PET-OMAD-S (machine-learned potential) gives Al$_4$CuIr$_2$ (R-3m) a lowest zone-center optical phonon frequency (negative if imaginary) of 64.40 cm^-1. SOGGA predicts that FeSi-type RuGe (-1% strain applied along the [001] axis) has an E(ε) − E(0) of 0.844 meV per atom and an axial stress under uniaxial loading (tensile positive) of -1.852 GPa. optPBE-vdW gives SnRhSc$_2$ (P4/mmm) a formation enthalpy of -0.78 eV/atom. r2SCAN predicts that Sc$_2$RbCl$_7$ (Cmmm) has a maximum distance from Rb to its first-shell neighbors of 3.466 Å. PBEsol+DMFT predicts that Ag$_3$CoLa$_2$Si$_4$ (C222) (remark: not the ground state) has a calculated VBM–CBM gap of 0.00 eV. r2SCAN predicts that MgSb2O6 (P-31m) has a lowest zone-center optical phonon frequency (negative if imaginary) of 122.7 cm^-1. PBEsol predicts that β-Y2Si2O7 (C2/m) has a calculated VBM–CBM gap of 4.83 eV. r2SCAN gives stannite SnCdAg$_2$Se$_4$ (+4.5% (110) biaxial strain) a unit-cell parameter a of 6.025 Å, a unit cell dimension c of 12.98 Å, a D$_{calc}$ of 5.394 g/cc, a mean nearest-neighbor separation of 2.627 Å, a minimum distance from Cd to its nearest neighbors of 2.682 Å and a maximum distance from Cd to its first-shell neighbors of 2.756 Å. Experiment gives unstrained SnCdAg2Se4 (orthorhombic, Cmc21) a density of 5.821 g/cm³ (calculated from X-ray lattice parameters). LDA predicts that SnLaC (P4/nmm) has a formation enthalpy of 0.35 eV/atom. MS2 predicts that ordered Al$_{0.5}$Ga$_{0.5}$Te (P4/mmm) (remark: doubtful) has an energy of mixing ΔE$_{mix}$ (reference states: GaTe and AlTe, both in space group Fm-3m) of -9.721 meV per atom. MEAM (force field) predicts that D022 Ni$_3$V (I4/mmm) has an atomic volume of 12.0 Å3/atom. Measurements on it find a volume of 11.14 Å³/atom (diffraction). WC predicts that ordered W$_{0.5}$Mo$_{0.5}$Si$_2$ (P4/mmm) has an atomic volume of 13.5 Å3/atom. LDA predicts that CdBeSeTe (Pmm2) (remark: doubtful: it includes the strain energy of another functional's geometry) has an energy of mixing ΔE$_{mix}$ (reference states: Be$_2$SeTe and Cd$_2$SeTe, both in space group P-4m2) of 49.78 meV per atom. SevenNet-0 (machine-learned potential) predicts that Sr2CaAu (P4mm) (remark: without LO-TO splitting) has a highest-frequency Γ mode without LO–TO splitting of 147 cm^-1. HSE06 predicts that La4Zn2O (I4/mmm) (remark: without LO-TO splitting) has a highest-frequency Γ mode without LO–TO splitting of 310 cm^-1. r²SCAN+D3(BJ) predicts that Ta2SnVS8 (Pmm2) has a D$_{calc}$ of 5.401 g/cc, a mean nearest-neighbor separation of 2.460 Å, a unit-cell parameter a of 3.375 Å, a lattice parameter b of 12.20 Å, a unit cell dimension c of 5.884 Å and a mean Sn-site bond distance (CN = 6) of 2.583 Å. LDA gives Bi$_3$AsTe$_6$ (R3m) an atomic volume of 31.5 Å3/atom. HSE06 gives CuNiTi$_4$ (P4/mmm) (remark: without LO-TO splitting) a highest-frequency Γ mode without LO–TO splitting of 325 cm^-1. HSE06 predicts that dolomite-type BaB$_2$SnO$_6$ has a calculated VBM–CBM gap of 5.74 eV. PBEsol predicts that ZnPrLaCa (I4/mmm) has a density of electronic states g(E) within roughly 0.2 eV on either side of the Fermi level of 2.935 states/eV per atom, a spin polarisation in the vicinity of the Fermi level of 70.11 % and a largest single-site spin moment (m$_{max}$) of 2.233 μB. HISS+SOC predicts that SnZn$_2$Te$_3$Se (Cm) has a hole effective mass (harmonic mean over directions) of 0.227 mₑ and an energy of mixing ΔE$_{mix}$ (reference states: Zn$_2$SnSe$_4$ and Zn$_2$SnTe$_4$, both in space group P-42m) of 11.87 meV per atom. PET-OMAD-S (machine-learned potential) predicts that Zn$_2$MgSe$_2$Te (P3m1) has a formation enthalpy of -0.67 eV/atom. PET-OMat-S+D3(BJ) (machine-learned potential) predicts that Hg$_5$MgSe$_4$Te$_2$ (P31m) has a bulk modulus K of 44 GPa. PBEsol predicts that Ga$_2$Ir$_2$Gd (I4/mmm) (+1% strain applied along the [001] axis) has a density of electronic states g(E) within roughly 0.2 eV on either side of the Fermi level of 0.548 states/eV per atom, a spin polarisation in the vicinity of the Fermi level of -11.52 %, a largest single-site spin moment (m$_{max}$) of 7.021 μB, an E(ε) − E(0) of 0.825 meV per atom and an axial stress under uniaxial loading (tensile positive) of 1.312 GPa.